Experimentally, SiC (phase not stated) has a formation enthalpy of -65.3 kJ/mol (298 K). PET-OMat-S (machine-learned potential) gives 2H-SiC an energy of formation of -0.26 eV/atom. PBE+D4 predicts that the (11-20) surface of Al2CS (space group R-3m) (4.8 Å film) (remark: doubtful: it includes the strain energy of another functional's geometry) has a surface energy of 2.05 J/m2. MS2 predicts that ilmenite CdSnO3 (remark: doubtful: it includes the strain energy of another functional's geometry) has an energy of formation of -1.51 eV/atom. GGA-PBEsol predicts that the (100) face of orthorhombic Mn2FeSn (space group Ama2, orthorhombic) (6.3 Å thick layer) has a largest spin moment on one atom of 3.207 μB. PBE+D3 predicts that triclinic Rb3AgAu2C6N6 (space group P-1, triclinic) (remark: doubtful: it includes the strain energy of another functional's geometry) has an energy of mixing from RbAuC2N2 and RbAgC2N2 in the R-3 structure of -0.387 meV/atom. PBE+D3(BJ) gives the (100) face of tetragonal ordered Sn0.5Si0.5O2 (space group I-4, tetragonal) (7.9 Å thick layer) an electron affinity of 5.44 eV. Experimentally, the (111) surface of Cu2O (Pn-3m) has an ionisation energy of 5.62 eV (cuprite, simple cubic, (111) face, 300 K, photoemission with 6 eV laser light). r²SCAN predicts that the (111) face of cuprite (Cu2O) (4.8 Å thick layer) has an ionization energy of 5.26 eV. PBE+D4 gives the (11-20) face of trigonal CuZnS2 (space group P3m1, trigonal) (7.3 Å thick layer) a work function of 5.82 eV. GGA-PBEsol gives the (100) face of tetragonal Cu2TlSe2 (space group I4/mmm, tetragonal) (5.7 Å thick layer) a work function of 5.15 eV. When bulk LiTaO3 (R3c) is measured, the band gap is 4.7 eV. HSE06@PBE gives the (11-20) surface of ferroelectric LiTaO3 (space group R3c) (10.3 Å film) a calculated band gap of 5.31 eV. LAK predicts that a two-dimensional crystal of rhombohedral GeSb2Se4 (space group R3m, rhombohedral) (1 ML) has a calculated band gap of 0.50 eV. MACE-MPA-0 (machine-learned potential) gives Sn substituting for P (SnP) (site 2 of 5) in monoclinic Ga4Al4P5As3 (space group Cm, monoclinic) (1 out of 10) a substitution energy of 1.78 eV. r²SCAN predicts that a neutral F-site vacancy (VF) (10-fold site) in tetragonal SrCa2F6 (space group I4/mmm, tetragonal) (36-site supercell) has a mean outward shift of the defect site's first shell of neighbours of 0.002 Å and a largest shift of a host atom of 0.062 Å. LDA (VWN) gives the (110) face of tetragonal Zr2CO (space group P4/mmm, tetragonal) (9.2 Å thick layer) a calculated band gap of 0.00 eV. SevenNet-0 (machine-learned potential) predicts that N substituting for O (site 1 of 2) in KO (space group P-62m) (1 in 18) has a substitution energy of 2.52 eV. r²SCAN predicts that rhombohedral Y2ScGaN4 (space group R3m, rhombohedral) has an energy of formation of -1.48 eV/atom. GGA-PBEsol gives a (11-20)-oriented film of ZrWC2 (film thickness ~9 Å, plane indexed on the ordered lattice, Ta replacing the outermost W atoms) a calculated band gap of 0.00 eV. Experimentally, the (110) surface of GaP (F-43m) has an ionisation energy of 6.01 eV ((110) face). LDA predicts that the (110) surface of zinc-blende GaP (space group F-43m) (3.9 Å film) has an ionization energy of 5.78 eV. LDA predicts that Sb substituting for Cd (SbCd) in trigonal ordered Cd0.25Zn0.75S (space group P3m1, trigonal) (1 out of 4) (remark: doubtful: the moment doesn't fit the electron count, so bands are partly filled on this k-mesh) has a net spin moment of the cell of 0.888 μB and a largest spin moment on one atom of 0.164 μB. GGA-PBEsol gives Nb substituting for Sb (NbSb) in costibite (CoSbS) (1 out of 8) a density of states within about 0.4 eV of the Fermi level of 0.228 states/eV per atom. r2SCAN+D3(BJ) gives a neutral Te-site vacancy (VTe) (site 3 of 6) in trigonal Bi2SbTe3 (space group P3m1, trigonal) (36-atom cell, μ_i = μ_i(pure element)) (remark: doubtful: it includes the strain energy of another functional's geometry) a defect formation energy of 1.93 eV. HSE gives Cd2MgZnTe4 (space group P-42m) (remark: doubtful: it includes the strain energy of another functional's geometry) an energy of mixing from CdZnTe2 and CdMgTe2 in the P-4m2 structure of 2.145 meV/atom. GGA-PBE gives C substituting for N (CN) (site 2 of 3) in rhombohedral ordered Hf0.6Ti0.4N (space group R-3m, rhombohedral) (dopant: C, 20%) a density of states within about 0.4 eV of the Fermi level of 0.362 states/eV per atom. GGA-PBEsol predicts that the (010) surface of ZnCl2 (space group Pna21) (15.6 Å film) has a surface energy of 0.27 J/m2.